Compound & Space group & System & Method & Result & experiment \\
\hline
KLa3Te4 & I4/mmm & - & r2SCAN+rVV10 & magnetic moment 0.00 Bohr magnetons per atom & - \\
Hf$_2$Bi & No. 194 & - & PBEsol & modulus of rigidity 23 GPa; tensile modulus 64 GPa & - \\
ZrRuB(210) slab & No. 51 & - & PBEsol & surface formation energy 3.01 J/m2 & - \\
Gd$_3$Be$_4$ScAl$_4$O$_{16}$ & No. 6 & hydrogen interstitial & r²SCAN & H binding energy (one added atom) -2.58 eV; volume change on inserting one H atom 1.8 Å3; H-induced change in net cell magnetic moment (one atom added) -1 μB & - \\
Cs$_6$Pb$_5$GaBr$_{18}$ & No. 2 & - & DD-RSH-CAM with r2SCAN's spin-orbit coupling & calculated bandgap energy 1.81 eV & - \\
MnCo$_5$Ga$_6$(100) slab & No. 71 & - & r²SCAN & workfunction 4.71 eV & - \\
Pt$_2$Cu$_3$ & No. 166 & - & r²SCAN & incompressibility 207 GPa & - \\
(001)-oriented LiGdAg3Ir3(SO4)8 surface & C2 & - & r²SCAN & surface formation energy 0.34 J/m2 & - \\
TiVMoN$_3$(11$\bar{2}$2) slab & No. 190 & - & r²SCAN & surface formation energy 3.04 J/m2 & - \\
Pb$_2$Sc$_5$Hf$_2$N$_6$(0001) slab & No. 194 & - & r²SCAN & workfunction 4.60 eV & - \\
BaMg2Bi2 & P-3m1 & (11-20) surface & r2SCAN+rVV10 & surface formation energy 0.64 J/m2 & - \\
lutetium hafnate (Lu$_2$Hf$_2$O$_7$) & No. 40 & - & HSE06 & calculated direct band gap 5.32 eV; mass per unit volume 9.82 g/cm³; E$_{compound}$ − E$_{competing}$ phases 52 meV per atom & Lu2Hf2O7 (defect-fluorite, Fm-3m): density = 9.95 g/cm³ \\
BaLa2O4 & Pnma & - & r²SCAN & modulus of rigidity 42 GPa; tensile modulus 109 GPa & - \\
HgScO$_2$(11$\bar{2}$) slab & No. 10 & - & r²SCAN & VBM depth below vacuum 5.74 eV & - \\
Mg$_4$TiN$_4$ & No. 63 & - & r²SCAN & mass per unit volume 3.05 g/cm³; E$_{compound}$ − E$_{competing}$ phases 123 meV per atom; cohesive energy of the solid 4.49 eV per atom & - \\
Rb2CuSb & Cmcm & - & r²SCAN & mass per unit volume 4.07 g/cm³; E$_{compound}$ − E$_{competing}$ phases 17 meV per atom; cohesive energy of the solid 2.37 eV per atom & - \\
Ni$_6$RuZn & No. 225 & - & r²SCAN & incompressibility 201 GPa & - \\
Zr9S2 & I41/amd & - & r²SCAN & average volume per atom 21.0 A^3/atom & volume = 20.77 Å³/atom (diffraction) \\
Li$_2$LaOs$_2$O$_7$ & No. 36 & - & r²SCAN & mass per unit volume 7.86 g/cm³; E$_{compound}$ − E$_{competing}$ phases 94 meV per atom; cohesive energy of the solid 5.52 eV per atom & - \\
rock-salt magnesium selenide & - & - & r²SCAN & shallow-donor binding energy in the hydrogenic effective-mass approximation 17.8 meV; donor Bohr radius 23.6 angstrom; static dielectric constant for point-charge screening 16.9 & - \\
Zr$_2$Ir & No. 140 & slab: large & r²SCAN & DFT-r2SCAN adsorption energy of atomic fluorine -2.94 eV & - \\
La$_2$Sb & No. 139 & - & r2SCAN+rVV10 & average volume per atom 31.0 A^3/atom & - \\
Sc$_4$P$_3$ & No. 139 & - & r²SCAN & modulus of rigidity 59 GPa; tensile modulus 145 GPa & - \\
lithium manganese phosphate (LiMnPO$_4$) & No. 24 & hydrogen interstitial & r2SCAN+U & H binding energy (one added atom) -1.24 eV; volume change on inserting one H atom -4.9 Å3; H-induced change in net cell magnetic moment (one atom added) 1 μB & - \\